{"compound": "6R-PbI2", "method": "HSE06", "theoretical bandgap energy [eV]": 2.92, "experimental value": "PbI2 (P-3m1): band gap = 2.4 eV"}
{"compound": "WGeSi", "space_group": "Fmm2, no. 42", "system": "(010) facet, d_slab = 20.9 Å", "method": "LDA", "theoretical bandgap energy [eV]": 0.00}
{"compound": "γ-Ge3N4", "space_group": "Fd-3m", "method": "PBE", "theoretical bandgap energy [eV]": 1.90}
{"compound": "CdIn4As4S", "space_group": "R3m, no. 160", "system": "(11-20) facet, d_slab = 4.3 Å", "method": "HSE06", "theoretical bandgap energy [eV]": 2.16}
{"compound": "BiSbSe3", "space_group": "R3m, no. 160", "system": "nanosheet, 1 monolayer", "method": "revPBE+D3(BJ)", "theoretical bandgap energy [eV]": 0.76}
{"compound": "γ-Si3N4", "space_group": "Fd-3m", "method": "HSE06@PBE", "theoretical bandgap energy [eV]": 4.66, "experimental value": "band gap = 4.8 eV (c (cubic))"}
{"compound": "Si2CGe", "space_group": "Pmn21, no. 31", "method": "PBE+D3", "theoretical bandgap energy [eV]": 0.00}
{"compound": "SrMg2CO", "space_group": "P3m1, no. 156", "method": "HSE06", "theoretical bandgap energy [eV]": 0.23}
{"compound": "La2CoNi", "space_group": "R3m, no. 160", "method": "PBEsol", "theoretical bandgap energy [eV]": 0.00}
{"compound": "HfZrGe2O8", "space_group": "P2, no. 3", "method": "HSE06", "theoretical bandgap energy [eV]": 5.37}
{"compound": "Sr3AsBr3", "space_group": "Pm-3m, no. 221", "method": "LDA", "theoretical bandgap energy [eV]": 1.22}
{"compound": "Sc5AlN6", "space_group": "C2/m", "system": "(100) surface, 6.7 Å film", "method": "PBE", "theoretical bandgap energy [eV]": 0.47}
{"compound": "SrCaZn4P4", "space_group": "C2/m, no. 12", "system": "(010) facet, d_slab = 8.0 Å", "method": "r2SCAN", "theoretical bandgap energy [eV]": 1.62}
{"compound": "HfTiO4", "space_group": "P2/c, no. 13", "system": "(001) facet, d_slab = 10.3 Å", "method": "HSEsol", "theoretical bandgap energy [eV]": 3.76, "experimental value": "HfTiO4 (orthorhombic, Pbcn): optical gap = 3.42 eV (film, as deposited, indirect allowed transition, XPS Hf:Ti 0.48:0.52, optical absorption)"}
{"compound": "Hf2TiS6", "space_group": "C2/m, no. 12", "method": "HSE03", "theoretical bandgap energy [eV]": 0.88}
{"compound": "InB2Al3P6", "space_group": "Cm, no. 8", "method": "HSE06@PBE", "theoretical bandgap energy [eV]": 1.13}
{"compound": "TaSi2", "space_group": "I4/mmm, no. 139", "system": "(001) facet, d_slab = 12.2 Å", "method": "revPBE", "theoretical bandgap energy [eV]": 0.00, "experimental value": "bulk TaSi2 (P6422): band gap = 0 eV (a metal, no gap)"}
{"compound": "NaLi3Cr2O8", "space_group": "C2/m", "method": "PBE0", "theoretical bandgap energy [eV]": 4.67}
{"compound": "SrF2", "space_group": "Pnma", "method": "GLLB-SC", "theoretical bandgap energy [eV]": 12.95}
{"compound": "cubic GaP", "method": "r2SCAN", "theoretical bandgap energy [eV]": 1.85, "experimental value": "band gap = 2.24 eV (p-type)"}
{"compound": "cristobalite-type GeO2", "space_group": "P41212, no. 92", "method": "PBE0", "theoretical bandgap energy [eV]": 6.07, "experimental value": "GeO2 (rutile, P42/mnm): band gap = 4.6 eV"}
{"compound": "BAs", "system": "(110)-oriented slab, thickness t ≈ 14 Å", "method": "HSE06+D3(BJ)", "theoretical bandgap energy [eV]": 1.03}
{"compound": "CdZnTe2", "space_group": "I-42d, no. 122", "method": "HSE06@PBE", "theoretical bandgap energy [eV]": 1.52}
{"compound": "Ba2CaMoO6", "space_group": "Fm-3m, no. 225", "system": "(110) facet, d_slab = 12.0 Å", "method": "PBE", "theoretical bandgap energy [eV]": 2.07}
{"compound": "MoAsBr", "space_group": "R3m, no. 160", "system": "nanosheet, 4 layers thick", "method": "rev-vdW-DF2", "theoretical bandgap energy [eV]": 0.00}
{"compound": "Na3Bi", "system": "(110) film, about 13 Å thick, with Au for the outermost Na", "method": "PBEsol+D3(BJ)-ATM", "theoretical bandgap energy [eV]": 0.00}
{"compound": "GeP", "space_group": "C2/m, no. 12", "system": "nanosheet, 2 layers thick", "method": "r2SCAN+rVV10", "theoretical bandgap energy [eV]": 0.89, "experimental value": "bulk GeP (C2/m): band gap = 0.9 eV"}
{"compound": "Ti2Ta2NbVSi12", "space_group": "C2", "method": "RPBE", "theoretical bandgap energy [eV]": 0.00}
{"compound": "InAl3N4", "space_group": "Cm", "method": "LDA", "theoretical bandgap energy [eV]": 2.27}
{"compound": "monoclinic InGaO3", "space_group": "C2/m", "system": "(100) surface, 12.7 Å film", "method": "HSE06@PBE", "theoretical bandgap energy [eV]": 3.39, "experimental value": "bulk InGaO3 (β-Ga2O3 type, C2/m): band gap = 3.3 eV (approximate)"}
{"compound": "Li2CaGeO4", "space_group": "I-42m, no. 121", "system": "(100) facet, d_slab = 5.1 Å", "method": "HSE06@PBE", "theoretical bandgap energy [eV]": 5.17}
{"compound": "BAl2InSb2As2", "space_group": "Amm2, no. 38", "method": "B3PW91", "remark": "doubtful: the run may have ended in a false, metastable or unconverged electronic or spin state", "theoretical bandgap energy [eV]": 0.20}